Calculated properties

Y₃LiSi₂O₈F₂ (C2/c, #15), electron carriers
functional: HSE06 + SOC
thermopower S with 1e+21 carriers/cm³ at 300 K: -23 μV K⁻¹

Sc3SiN (Cmcm)
functional: r²SCAN
shortest Sc–N distance: 2.23 Å
shortest Sc–Si distance: 2.78 Å

NbInBa₂O₆ (Fm3̄m, #225), Mg-on-In substitution, in the growth that favours it most
functional: r2SCAN with HSE06 band edges
formation energy at the VBM for charge state -1: 2.04 eV

CaIrO3 (R-3)
functional: r²SCAN
magnitude of e²qQ/h at the Ir site: 170 MHz
maximum iridium nuclear quadrupole resonance (NQR) frequency: 85.1 MHz

Hf₄CaSr₃O₁₂ (Pm, #6), F-on-O substitution, site 1b at 0.07 0.5 0.51, in the growth that favours it most
functional: r2SCAN with HSE06 band edges
remark: further charges may be stable
ΔH_f (E_F = E_VBM + E_g/2): -0.94 eV

Pb3ZrTi2O9 (Pmm2), Pb on Zr's site, in the growth that favours it most
functional: r2SCAN with HSE06 band edges
formation energy at the VBM for charge state 0: 0.83 eV

Sn₃Mg₅K₂ (I4/mmm, #139), electron carriers
functional: r2SCAN + SOC
remark: The undoped crystal's own electrons and holes change the coefficient by 10 μV/K or more up to 10²⁰ per cm³ at 300 K, up to 10²¹ at 600 K and up to 10²¹ at 900 K, and the second set's often at heavier doping and lower temperature too. Those values hang on the overlap, and on giving electrons and holes the same relaxation time. r2SCAN can close a real gap. HSE06 gives these bands no gap
thermopower S with 1e+18 carriers/cm³ at 300 K: 0 μV K⁻¹

Ba5Sb2O2 (P4/mmm)
functional: HSE06 + SOC
intrinsic σ/τ along the a axis at 300 K: 1.4e-06 ×10¹⁸ per Ω m s
undoped electrical conductivity over relaxation time along the c axis at 300 K: 1.7e-06 ×10¹⁸ per Ω m s

stannite InZn₂CuS₄, S vacancy
functional: HSE06
(+2/0) charge transition level above the VBM: 0.52 eV
(+2/0) charge transition level below the CBM: 1.53 eV

ZnSrAsF (P4/nmm, #129), antisite F on the As sublattice
functional: r2SCAN with HSE06 band edges
remark: further charges may be stable
(+2/0) charge transition level above the VBM: 0.20 eV

Fe₂BaKBr₈ (P1, #1)
functional: r2SCAN+U+rVV10
total magnetic moment per atom: 0.00 μ_B/atom

Co₃CrTa₂ (R3̄m, #166)
functional: r²SCAN
elastic constant C44: 89.2 GPa
elastic constant C14: 21.1 GPa

VNdGe₃ (P6₃/mmc, #194)
functional: r²SCAN
Weiss temperature neglecting the 4f magnetic moments: -339 K
minimum spin-wave velocity: 110 km s⁻¹

Mg5Au4Zn4 (I4/m)
functional: r²SCAN
gold electric field gradient (V_zz): 10.4 ×10²¹ V/m²
η_Q(Au): 0.42
magnitude of e²qQ/h at the Au site: 137 MHz
maximum gold nuclear quadrupole resonance (NQR) frequency: 70.6 MHz

SnMn₂Rb₃Cl₉ (P3̄m1, #164)
functional: r2SCAN + SOC
Mn orbital moment for magnetization along the c axis: 0.005 Bohr magnetons
Mn orbital moment for magnetization along the a axis: 0.005 Bohr magnetons

Al₂FeS₄ (Fd3̄m, #227)
functional: r²SCAN
avg. Bader charge (Fe): 1.10 e
avg. Bader charge (Al): 2.37 e
avg. Bader charge (S): -1.46 e

Ru₂B₃ (P6₃/mmc, #194), p-type conduction
functional: r2SCAN + SOC
remark: The undoped crystal's own electrons and holes change the coefficient by 10 μV/K or more up to 10²¹ per cm³ at 300 K, up to 10²¹ at 600 K and up to 10²¹ at 900 K, and the second set's often at heavier doping and lower temperature too. Those values hang on the overlap, and on giving electrons and holes the same relaxation time. r2SCAN can close a real gap
thermopower S with 1e+18 carriers/cm³ at 600 K: 4 μV K⁻¹
thermopower S with 1e+19 carriers/cm³ at 600 K: 4 μV K⁻¹
thermopower S with 1e+20 carriers/cm³ at 600 K: 4 μV K⁻¹

WLu₂O₆ (P2₁2₁2₁, #19), Nb-on-W substitution, in the growth that favours it most
functional: r2SCAN with HSE06 band edges
formation energy at the VBM for charge state 0: 1.99 eV
formation energy at the VBM for charge state -1: 3.24 eV

VRu4Si3 (P4/mmm)
functional: r2SCAN + SOC
magnetocrystalline anisotropy constant: -0.059 MJ/m³
magnetocrystalline energy: -0.037 meV per magnetic atom

SnZnO₂ (C2/m, #12), p-type conduction
functional: r2SCAN + SOC
peak τ-scaled power factor σS²/τ at 300 K: 15 ×10¹⁰ W/(m K² s)
peak τ-scaled power factor σS²/τ at 600 K: 24 ×10¹⁰ W/(m K² s)

AlLaSr (Cmcm, #63)
functional: r²SCAN
cohesive energy E_c: 3.36 eV/atom
density of states at the Fermi energy: 0.81 per eV per atom
band value of the electronic specific heat coefficient: 5.73 mJ/(mol K²)
density: 3.64 g/cc

amorphous ZrCu (atomic ratio Zr:Cu = 62:38)
functional: r²SCAN
remark: a learned potential made the glass; the density missed its lab check
Young's modulus E: 57.256 GPa
mean coordination by solid-angle shells: 12.140
mean bond length by solid-angle shells: 3.023 Å

MnLaSrO₄ (Cmcm, #63)
functional: r2SCAN+U
total magnetic moment per atom: 0.57 μ_B/atom

ZrO₂ (Pca2₁, #29), interstitial Zr, in the growth that favours it most
functional: r2SCAN with HSE06 band edges
remark: further charges may be stable
ΔH_f (E_F = E_VBM + E_g/2): 1.52 eV

CdK₂P₂O₇ (C2/c, #15), at 300 K
functional: r²SCAN
κ_ph: 1.5 W/mK
lattice thermal conductivity without isotope scattering: 1.5 W/mK
lattice thermal conductivity κ_L for 100 nm grains: 1.3 W/mK
lattice thermal diffusivity: 0.70 mm²/s
anharmonic linewidth/frequency (heat-capacity-weighted, %): 3.3

NbInO₄ (C2/m, #12), Ni-on-Nb substitution
functional: r2SCAN with HSE06 band edges
remark: further charges may be stable
(+2/+1) charge transition level above the VBM: 1.13 eV
(+2/+1) charge transition level below the CBM: 3.92 eV
(+1/−1) charge transition level above the VBM: 1.85 eV
(+1/−1) charge transition level below the CBM: 3.20 eV

AuNb₃Ti₆ (P2₁/m, #11), 197Au Mössbauer effect
functional: r²SCAN
quadrupole splitting ΔE_Q of Au: -1.35 mm/s
gold electric field gradient (V_zz): -12.6 ×10²¹ V/m²
η_Q(Au): 0.31

MnZn₂AgS₄ (I4̄2m, #121)
functional: r2SCAN + SOC
Mn orbital moment for magnetization along the c axis: 0.004 Bohr magnetons
Mn orbital moment for magnetization along the a axis: -0.003 Bohr magnetons

CrB₂F₈ (C2/c, #15), at 300 K
functional: r2SCAN+U
lattice thermal conductivity along the c axis: 1.1 W/mK

ZrCl3 (P63/mcm)
functional: r²SCAN
V/N: 28.4 Å3/atom
experimental value: ZrCl3 (C2/m): volume 40.84 Å³/atom (diffraction)

CrInScF₆ (C2, #5)
functional: r2SCAN + SOC
orbital moment μ_L of Cr for spins parallel to [0.92 0 1]: -0.010 Bohr magnetons

Cd (0001)/PdSi (111)
functional: r2SCAN+rVV10
effective work of adhesion min(W_sep, 2γ_metal): 1.00 J/m²